{"formula": "AgCl", "sg": "P63mc", "xc": "GFN1-xTB (tight binding)", "volume [Å³ per atom]": 27.7, "lab value": "AgCl (Fm-3m): volume 21.33 Å³/atom (diffraction)"}
{"formula": "wurtzite BeTe", "sg": "P63mc", "xc": "PBE", "hole mass (harmonic mean over directions) [m_e]": 0.341}
{"formula": "EuGe2-type BaSi2", "xc": "r2SCAN", "volume [Å³ per atom]": 25.5, "lab value": "volume 25.20 Å³/atom (diffraction)"}
{"formula": "wurtzite ZnS", "sg": "P63mc", "xc": "PET-OMat-S (machine-learned potential)", "mean lattice thermal conductivity at 300 K [W/(m K)]": 31.99, "lattice thermal conductivity across the c axis at 300 K [W/(m K)]": 31.86, "lattice thermal conductivity along the c axis at 300 K [W/(m K)]": 32.27, "mean lattice thermal conductivity at 300 K with a single isotope of each element [W/(m K)]": 35.38, "lab value": "ZnS (phase not stated): thermal conductivity 27 W/(m K) (300 K, pulse method); ZnS (wurtzite, P63mc): thermal conductivity 27 W/(m K) (in the basal plane); ZnS (zincblende, F-43m): thermal conductivity 0.264 W/(cm K) (273 K)"}